Calculated properties

DFT (PBEsol) gives NaSb (space group Fd-3m, no. 227) a density of states within about 0.2 eV of the Fermi energy of 0.566 states/eV per atom.
PBE0@PBE predicts that LaYTa2O8 (space group P2) has a calculated E_g^dir of 6.806 eV.
DFT (PBEsol) predicts that CrTi6C4Si (space group P-6m2) has a magnetization M of 0.18 Bohr magnetons per atom.
DFT (PBEsol) predicts that tetragonal WO3 (space group P4/ncc) has a calculated E_g of 0.95 eV. In the lab, WO3 (P21/c) shows a band gap of 2.8 eV (n-type).
DFT (PBE) gives Be12Co (space group I4/mmm, no. 139) a bulk modulus K of 129 GPa.
PET-MAD-S 1.6 (machine-learned potential) predicts that NaPb (space group R-3m, no. 166) has a relative energy vs. the P4/mmm polymorph of 50.64 meV/atom.
DFT (r2SCAN) gives LiPd (space group P-6m2, no. 187) a density of states within about 0.2 eV of the Fermi energy of 0.295 states/eV per atom and a mean Fermi velocity ⟨v_F⟩ of 7.958 10⁵ m/s.
DFT (PBEsol) gives SrPbZr2O6 (space group P4/mmm) a ΔE_f of -2.94 eV/atom.
DFT (PBE) predicts that Ti3Ta5C4 (space group P3m1, no. 156) (under uniaxial strain of -1% in the [0001] direction) (remark: doubtful: the average over energy may be far from the value at the Fermi level itself, and can even change the other way) has a density of states within about 0.4 eV of the Fermi energy of 0.616 states/eV per atom.
DFT (LDA) gives ordered Ga0.5Al0.5Sb (space group F-43m, no. 216) a ΔE relative to the P-4m2 configuration of -0.781 meV/atom.
DFT (PBEsol) gives CrVBi2 (space group P-3m1) (+0.8% biaxial strain in the (0001) plane) a (0001) out-of-plane strain of -0.885 %.
GLLB-SC gives ordered YTa0.5Nb0.5O4 (space group Immm, no. 71) (at p = 20 GPa) a calculated E_g of 4.96 eV.
PET-OMAD-S (machine-learned potential) predicts that hexagonal trisodium antimonide (at p = 6 GPa) has an atomic volume of 23.6 Å3/atom. When Na3Sb (P63/mmc) at ambient pressure is measured, the volume is 29.48 Å³/atom (diffraction).
PET-OMat-S (machine-learned potential) predicts that CoPt2Cu2 (space group R3m, no. 160) has an atomic volume of 13.4 Å3/atom.
DFT (PBEsol) predicts that CoRu (space group P4/nmm, no. 129) has a theoretical density of 11.18 g/cc, a mean NN distance of 2.490 Å, an a of 2.600 Å, a unit cell dimension c of 7.031 Å and an avg. NN distance at the Ru site (12 neighbors) of 2.599 Å.
MACE-MPA-0 (machine-learned potential) gives MnFePtNi (space group P4mm, no. 99) a bulk modulus K of 178 GPa.
DFT (PBEsol) predicts that LaBi2 (space group Cmmm, no. 65) (lattice parameters set to LaSn2 values) has a density of states within about 0.2 eV of the Fermi energy of 0.436 states/eV per atom.
PET-OMAD-S+D3(BJ) (machine-learned potential) gives ordered Cd0.5Zn0.5Te0.5Se0.5 (space group R3m, no. 160) (strained +2.4% in shear between [1-100] and [0001]) an energy relative to the unstrained structure of 0.713 meV/atom and a shear stress of 0.350 GPa.
HSE06@PBE gives ordered In1.5Al0.5O3 (space group R3, no. 146) (ε_biax = +1.6% in the (0001) plane, all other strains zero) a calculated E_g of 3.27 eV.
DFT (PBEsol) predicts that Ru2Ni (space group C2/m, no. 12) ((001) biaxial strain, ε = -1%) has a calculated E_g of 0.00 eV.
PET-OMAD-S (machine-learned potential) gives NbN (space group I41md) (-0.75% biaxial strain in the (001) plane) a frequency of the lowest Γ-point optical mode (negative values denote imaginary frequencies) of 195.1 cm⁻¹.
WC predicts that L12-ordered Fe3Pt (remark: doubtful) has a mean Fermi velocity ⟨v_F⟩ of 2.958 10⁵ m/s.
PET-OMAD-S (machine-learned potential) predicts that Cu5AuSn2 (space group Amm2, no. 38) has a bulk modulus K of 112 GPa.
DFT (r2SCAN) gives SrPbTi2O6 (space group P4/mmm) (-3% biaxial strain in the (001) plane) an atomic volume of 11.7 Å3/atom.
DFT (PBEsol) gives InAl2P3 (space group P3m1) (-1.2% biaxial strain in the (0001) plane) a frequency of the lowest Γ-point optical mode (negative values denote imaginary frequencies) of 62.09 cm⁻¹ and an average electronic part of the relative permittivity of 9.001.
DFT (PBE) gives InAl5As6 (space group P31m, no. 157) (remark: without LO-TO splitting) a highest Γ-point phonon frequency of 348 cm⁻¹.
DFT (PBEsol) gives ordered Ta0.5Nb0.5C (space group C2/m, no. 12) (ordered R-3m structure) a theoretical density of 11.26 g/cc and a mean NN distance of 2.216 Å.
HSE06@PBE gives ordered In0.5Ga0.5N (space group Pmn21, no. 31) (under uniaxial strain of +1% in the [010] direction) a calculated E_g of 1.23 eV. Measurements on In0.5Ga0.5N (alloy, wurtzite, P63mc) find a band gap of 1.75 eV (film, 295 K, optical absorption).
vdW-DF2 predicts that VPtSi (space group F-43m, no. 216) (remark: doubtful: it includes the strain energy of another functional's geometry) has a ΔE_f of -0.30 eV/atom.
CHGNet 0.3.0 (machine-learned potential) predicts that WTiO4 (space group Cmmm, no. 65) (remark: doubtful: it relaxed to a cell whose proportions differ from the given one's by over 8%; without LO-TO splitting) has a highest Γ-point phonon frequency of 515 cm⁻¹.
DFT (PBEsol) gives B7P3Sb4 (space group R3m, no. 160) an atomic volume of 15.2 Å3/atom.
DFT (PBEsol) predicts that MnAu (space group R-3m) (remark: not the ground state) has an atomic volume of 16.1 Å3/atom.